Simulation summary

r2SCAN meta-GGA gives a (11$\bar{2}$0)-oriented surface of BeZn$_2$S$_3$ in P3m1 (5.5 Å thick) an ionization potential of 6.4 eV.
GGA-PBE gives a (100)-oriented surface of θ-Al$_2$O$_3$ (17.4 Å thick) an ionization potential of 6.8 eV.
DFT-LDA gives a (110)-oriented surface of B2 CsI (6.4 Å thick) an electron affinity (EA) of 1.8 eV. When CsI (Pm-3m) is measured, the electron affinity is 0.1 eV.
BLYP predicts that Sn$_2$Pb$_2$SeS$_3$ in P4/mmm has a heat of formation of -0.5 eV per atom.
GGA-PBE gives Sc$_2$O$_3$ in R$\bar{3}$c a heat of formation of -3.5 eV per atom. Measurements on Sc2O3 (Ia-3) find a formation enthalpy of -3.87 eV/atom.
GGA-PBEsol predicts that Ge$_\text{Al}$ (next to 6 Al and 6 Zn) in Zn$_2$Al$_5$ in C2/m (doped with 6.67% germanium) has an electronic DOS in a window of about ±0.4 eV centered on the Fermi energy of 0.373 states/eV per atom.
r2SCAN meta-GGA predicts that 1T-TiSe$_2$ (remark: doubtful: it includes the strain energy of another functional's geometry) has a heat of formation of -1.3 eV per atom.
GGA-PBE gives a (001)-oriented surface of tetragonal MoSi$_2$ (11.7 Å thick) (remark: doubtful: it includes the strain energy of another functional's geometry) a specific surface energy of 2.3 J/m^2.
r2SCAN meta-GGA gives the (110) surface of RbNaF2 in P4/mmm (10.6 Å film) a specific surface energy of 0.0 J/m^2.
GGA-PBE predicts that Cl$_\text{S}$ (site 2 of 3) in α-Al$_2$S$_3$ (1 out of 18) has a unit-cell edge length a of 6.621 Å, a cell parameter along the c axis of 17.51 Å, a mean dopant–neighbour distance over the 3 closest atoms of 2.656 Å and a per-atom volume change ΔV/V$_0$ of 1.347 %.
rev-vdW-DF2 predicts that SnBiSbTe$_4$ in R3m has a unit-cell edge length a of 4.406 Å and a cell parameter along the c axis of 41.66 Å.
DFT-LDA gives a (010)-oriented surface of m-HfO$_2$ (5.1 Å thick) an average nearest-neighbour interatomic distance of 1.959 Å, a z$_{max}$ − z$_{min}$ of the slab's atomic positions of 4.088 Å and a shortest interatomic distance d$_{min}$ of 1.909 Å.
rigid-ion Morse (force field) gives Ti$_2$GeO$_6$ in C2 (remark: doubtful) a K$_0$ of 95 GPa.
PET-OMAD-S (machine-learned potential) gives a (11$\bar{2}$0)-oriented surface of MgHgZn$_3$S$_5$ in R3m (3.9 Å thick) a specific surface energy of 0.3 J/m^2.
r2SCAN+rVV10 gives a (11$\bar{2}$0)-oriented surface of TiAs in P6$_3$/mmc (7.3 Å thick) (remark: doubtful: it includes the strain energy of another functional's geometry) a specific surface energy of 1.6 J/m^2.
CHGNet 0.3.0+D3(BJ) (machine-learned potential) gives a (100)-oriented surface of HfGeO$_4$ in Cmmm (9.8 Å thick) a specific surface energy of 1.1 J/m^2.
HSEsol predicts that a sheet of bulk Janus 3R-MoSSe (thickness of 2 layers) (remark: doubtful) has an ionization potential of 6.2 eV.
GGA-PBEsol predicts that SnSi$_3$ in C2/m has a mean atomic volume of 23 Å³/atom.
PET-OMat-S (machine-learned potential) predicts that Cd$_\text{Al}$ (site 2 of 4) in IrAl in P3m1 (1-in-16 doping, with -3% equibiaxial strain parallel to (0001)) has a substitution energy of 2.3 eV.
GGA-PBE gives N$_\text{Ga}^{0}$ in ScGaN$_2$ in Pmmn (32-atom supercell, referenced to the pure elements) an energy of formation of 4.9 eV.
GGA-PBE predicts that Mo$_2$Si$_3$C$_5$ in R3m has a unit-cell edge length a of 3.117 Å and a cell parameter along the c axis of 40.76 Å.
GLLB-SC predicts that a sheet of GeI2 in R-3m (1 layer) has a calculated E$_{gap}$ of 3.4 eV. Measurements on bulk GeI2 (P-3m1) find a band gap of 2.59 eV (optical measurement).
optB88-vdW gives the (110) surface of PdSe2 in Pa-3 (4.5 Å film) (remark: doubtful: it includes the strain energy of another functional's geometry) a specific surface energy of 0.6 J/m^2.
r2SCAN meta-GGA predicts that a (001)-oriented surface of β-Sn (11.1 Å thick) has a work function φ of 4.2 eV. When Sn (I41/amd) is measured, the work function is 4.38 eV (average of many determinations).